First-principles data

TiWCu in P4/nmm, +3.6% biaxial strain in the (110) plane; AM05; DOS near E_F (about ±0.2 eV) 0.553 states/eV per atom; E(ε) − E(0) 35.46 meV atom⁻¹; average in-plane stress (σ_xx + σ_yy)/2 (tensile > 0) 10.51 GPa
CuAu in Pmma; hybrid DFT (HSE06); DOS near E_F (about ±0.2 eV) 0.197 states/eV per atom; average band velocity magnitude at E_F 13.06 10⁵ m/s; energy difference ΔE with respect to the I41/amd phase -17.12 meV atom⁻¹
KCs3Te2 in P-4m2; PET-OMAD-S (machine-learned potential); shear modulus (VRH average) 3.88 GPa; Hill Young's modulus E_H 10.46 GPa; C11 16.01 GPa; C12 10.16 GPa; C13 8.20 GPa; C33 17.58 GPa
CuGa3P2Te2 in P-4m2, on the lattice of CuGa3P2Se2; MACE-MPA-0 (machine-learned potential) (remark: without LO-TO splitting); maximum zone-center phonon frequency (no LO-TO splitting) 391 cm-1
Zn2Si2PAs3 in C2, (001) biaxial strain, ε = +2%; DFT-PBEsol; softest optical mode frequency at q = 0 (negative if unstable) 80.26 cm-1
Al2Cu2Pd2TiHf in P-4m2; MS-PBEl; DOS near E_F (about ±0.2 eV) 0.451 states/eV per atom
Al3Co5 in Im-3m; DFT (r2SCAN); softest optical mode frequency at q = 0 (negative if unstable) 156.3 cm-1
LiIn2BiI6 in R3; hybrid DFT (HSE06); calculated energy gap 2.26 eV
CV2 in P-3m1; HSE12 (remark: doubtful); average band velocity magnitude at E_F 3.095 10⁵ m/s
Ru2HfSb in P4/mmm; MN15-L; DOS near E_F (about ±0.2 eV) 0.362 states/eV per atom; average band velocity magnitude at E_F 4.616 10⁵ m/s
γ-indium monoselenide, (0001) biaxial strain, ε = -3%; PET-OMat-S+D3(BJ) (machine-learned potential); E(ε) − E(0) 12.88 meV atom⁻¹; average in-plane stress (σ_xx + σ_yy)/2 (tensile > 0) -2.497 GPa
BiLi4K2As in Pmm2; optPBE-vdW; calculated energy gap 0.38 eV
sodium peroxide (NaO) in P6_3/mmc; vdW-DF3-opt1; volume 12.3 Å^3/atom [experiment: NaO (P-62m): volume 12.48 Å³/atom (diffraction)]
NbTa2Sb in P4_2/mmc; PET-MAD-S 1.6 (machine-learned potential); softest optical mode frequency at q = 0 (negative if unstable) 75.93 cm-1
tantalum pentoxide (Ta2O5) in Cmmm, (100) in-plane biaxial strain of +3.6%, no out-of-plane cell relaxation; DFT (r2SCAN); calculated energy gap 2.51 eV [experiment: unstrained Ta2O5 (phase not stated): band gap 4.1 eV (approximate value)]
Y4PNS2 in P2/m; DFT (r2SCAN); λ 0.388; conduction-electron mean free path at room temperature 7.158 nm